CHGNet 0.3.0 (machine-learned potential) predicts that Pb2TiMoO6 [I4/m] has a volume per atom of 13 Å³/atom.

HSE06 predicts that Ag6MgO4 [P6_3mc] has a calculated bandgap of 0.0 eV.

r2SCAN gives manganese monoselenide [F-43m] (spins antiparallel between neighbouring (111) planes) a maximum spin magnetic moment on a single atom of 4.365 μ_B and an energy referenced to the solution from a ferromagnetic initial guess of -105.8 meV per Mn atom.

PW91 gives willemite-II trisilicon tetranitride ((001) in-plane biaxial strain of -1.5%, no out-of-plane cell relaxation) an elastic strain energy of 8.145 meV/atom and a half-trace of the in-plane stress tensor (compression negative) of -8.913 GPa.

r2SCAN+D3(BJ) gives InGa3Se4 [Cm] (+0.8% (100) biaxial strain) a maximum first-shell Ga–neighbour separation r_max of 2.580 Å and a lattice strain perpendicular to the (100) planes of -0.554 %.

PET-MAD-S 1.6 (machine-learned potential) gives BaNiS2 [P4/nmm] (+1% uniaxial strain along [001]) an elastic strain energy of 0.593 meV/atom and a uniaxial stress (+ tensile, − compressive) of 0.870 GPa.

PBEsol predicts that lanthanum orthotantalate [I-4m2] has a volume per atom of 16 Å³/atom. As measured, LaTaO4 (Cmc21) has a volume of 13.61 Å³/atom (diffraction).

SevenNet-0 (machine-learned potential) predicts that NiHI [P6_3/mmc] (remark: doubtful: it relaxed to a cell whose proportions differ from the given one's by over 8%) has a volume per atom of 17 Å³/atom.